Calculated properties

Calculations on Hf3CuO [Cmcm] with DFT (r2SCAN) yield a shear modulus of 83 GPa and a Young's modulus of 214 GPa.
Calculations on BeMgO₂ [P3₁21] with DFT (r2SCAN) yield a magnetic moment of 0.0 μB/atom.
With DFT (r2SCAN), we obtain for CsNaS [P4/nmm] a bulk modulus of 23 GPa.
Calculations on the (110) surface of Ru2TiGe [Fm-3m] with DFT (r2SCAN) yield a work function of 4.4 eV.
Calculations on Ca₄MgO₅ [C2/m] with DFT (r2SCAN) yield a formation energy of -3.1 eV/atom.
Calculations on wurtzite CdTe (10-10) with DFT (r2SCAN) yield a surface energy of 0.2 J/m2.
With hybrid DFT (HSE06), we obtain for B-phase O₂V a volume of 11 Å³/atom. In the lab, it shows a volume of 11.42 Å³/atom (diffraction).
Calculations on N₃SrW (010) [P1] with DFT (r2SCAN) (remark: may be polar) yield a surface energy of 1.2 J/m2.